Calculated properties

compound  symmetry  system  theory  remark  result  expt.
NbWO5  I4mm  -  PET-OMat-S (machine-learned potential)  -  lowest optical phonon at the zone centre (negative if imaginary) -300.4 cm⁻¹  -
tetragonal PbSrSn2O6  P4mm  -  DFT-PBE  -  energy of formation -1.77 eV/atom  -
monoclinic W4S5Se3  Pm  -  PBE0@PBE  -  computed smallest direct gap 2.347 eV  -
rhombohedral lithium bismuthate  R-3c  -  WC  -  energy of formation -1.23 eV/atom  -
tetragonal Hf4CN3  I4/mmm  under 4 GPa  BLYP  -  density of states within about 0.2 eV of the Fermi level 0.251 states/eV per atom  -
In4AlAs2Sb3  R3m  -  DFT-PBEsol  -  energy of formation -0.11 eV/atom  -
tetragonal Cu2Cr2PAs  P4mm  applied [110]–[001] shear of +1.8%  PET-OMat-S (machine-learned potential)  -  energy relative to the unstrained cell 0.569 meV/atom; shear stress 0.757 GPa  -
trigonal rubidium hexafluorostannate  P-3m1  -  DFT-PBE  -  lowest optical phonon at the zone centre (negative if imaginary) 35.37 cm⁻¹; mean electronic relative permittivity 2.102; long-wavelength refractive index (mean over directions) 1.450; birefringence (extraordinary less ordinary index) -0.017  -
NiAs-type platinum monobismuthide  -  -  DFT (LDA)  -  energy of formation -0.14 eV/atom  -
tetragonal GeSi5  I-4m2  ε_biax = -2.25% in the (001) plane  GFN1-xTB (tight binding)  without LO-TO splitting  top optical phonon 456 cm-1  -
tetragonal Ti3NbN4  P4/mmm  -  GFN1-xTB (tight binding)  -  lowest optical phonon at the zone centre (negative if imaginary) 117.7 cm⁻¹  -
antimony oxysulfide  -  sheet, in-plane uniaxial ε = +4.8%, ⊥ shortest lattice translation  LAK  -  ionization energy 5.63 eV  -
trigonal GaB2N2P  P3m1  -  DFT-PBEsol  -  mean electron mass 0.42 m_e  -
trigonal AuAg2Cd  P3m1  -  DFT-PBE  -  resistivity times mean free path, ρλ (in the basal plane) 9.708 10⁻¹⁶ Ω m²; resistivity times mean free path, ρλ (along c) 10.98 10⁻¹⁶ Ω m²  -
monoclinic SnGeBi2Sb2Se8  P2  -  DFT-r2SCAN  doubtful: it includes the strain energy of another functional's geometry  energy of formation -0.24 eV/atom  -
rhombohedral InGaPAs  R3m  -  SCAN  -  computed band gap 0.34 eV  -
CdI2-type MgBr2  P-3m1  +1% biaxial strain in the (0001) plane, other dimensions held  PET-MAD-S 1.6+D3(BJ) (machine-learned potential)  without LO-TO splitting  top optical phonon 315 cm-1  -
trigonal NbWSSe3  P3m1  ε_biax = -1% in the (0001) plane  r2SCAN+D3(BJ)  -  density of states within about 0.2 eV of the Fermi level 0.463 states/eV per atom; energy relative to the unstrained cell 3.266 meV/atom; mean in-plane stress, positive in tension -2.384 GPa  -
orthorhombic InAl2P3  Imm2  in the unit cell of InAl2As3  PBE+D3  -  computed smallest direct gap 1.213 eV  -
C14 Laves phase TiFe2  P6_3/mmc  -  DFT-PBEsol  -  density of states within about 0.4 eV of the Fermi level 1.302 states/eV per atom; spin polarisation near the Fermi level -10.01 %; largest spin moment on one atom 0.869 μB  ordered moment = 1.4 μB (for Fe, the largest, on the 6h site, at 4 K)
orthorhombic AsSbO4  Pnna  -  DFT-PBEsol  -  computed band gap 1.83 eV  -
monoclinic InGa2P3  Cm  uniaxially strained by +1.5% along [100]  PET-MAD-S 1.6 (machine-learned potential)  -  energy relative to the unstrained cell 1.640 meV/atom; uniaxial stress, positive in tension 1.636 GPa  -
tetragonal SnSi4Ge5  I-4m2  ε_biax = -2.4% in the (001) plane  DFT-PBE  -  volume 22.6 Å³/atom  -
hexagonal Au3CuIn2  P-6m2  under 12 GPa  DFT-PBEsol  -  lattice constant a 4.540 Å; lattice constant c 5.484 Å; density 15.00 g/cm³; mean distance to the nearest neighbour 2.641 Å; mean distance from the Au site to its first shell of neighbours 2.901 Å  -
AlGaN2  P4/mmm  -  PET-OMat-S (machine-learned potential)  -  shear modulus (Hill average) 161.2 GPa; Young's modulus (Hill average) 385.9 GPa; elastic constant C11 480.1 GPa; elastic constant C12 9.13 GPa; elastic constant C13 149.3 GPa; elastic constant C33 336.9 GPa  -
hexagonal tungsten mononitride  P6_3/mmc  -  DFT-r2SCAN  -  longitudinal speed of sound in a polycrystal 6.785 km/s; transverse speed of sound in a polycrystal 3.908 km/s; elastic Debye temperature 599.0 K  -
La2BiAlO6  R-3  -  PBE0  -  computed smallest direct gap 4.098 eV  -
SnZrSe2Te2  -  sheet  DFT-HSE06  doubtful: this k-mesh is coarse for a metal  work function 5.40 eV  -
tetragonal Nb4Pd3P8  P-4m2  -  rSCAN  -  density of states within about 0.4 eV of the Fermi level 0.387 states/eV per atom  -
trigonal VWSSe3  P3m1  +3% (0001) biaxial strain, out-of-plane dimension fixed  PBE+D3(BJ)  -  mean distance to the nearest neighbour 2.489 Å; shortest distance from S to its first shell of neighbours 2.440 Å; longest distance from S to its first shell of neighbours 2.440 Å  -
BiOF  R-3m  -3.6% biaxial strain in the (0001) plane, other dimensions held  DFT-PBEsol  without LO-TO splitting  top optical phonon 475 cm-1  -
rhombohedral Pb2HfTiO6  R3m  -  SevenNet-0 (machine-learned potential)  -  volume 13.7 Å³/atom  -